PbSi4C4Sn (space group R3m) was studied in LAK, where its calculated E_g equals 0.00 eV. Measurements on MoSeS (P3m1) find a band gap of 1.96 eV (film, 1 layer, 13 K, scanning tunnelling spectroscopy). Within GFN1-xTB (tight binding), MoSeS (space group P-3m1) (-1.5% uniaxial strain along [11-20]) (remark: doubtful: it relaxed to a cell whose proportions differ from the given one's by over 8%) is found to have a calculated E_g of 0.55 eV. In the lab, unstrained Rh2O3 (I, R-3c) shows a band gap of 1.4 eV. Within GGA-PBE, α-Rh2O3 (+2% biaxial strain parallel to (0001)) is found to have a calculated E_g of 0.37 eV. InH2F (space group P4/mmm) (-1% biaxial strain parallel to (001)) was studied in GGA-PBEsol, where its calculated E_g equals 0.00 eV.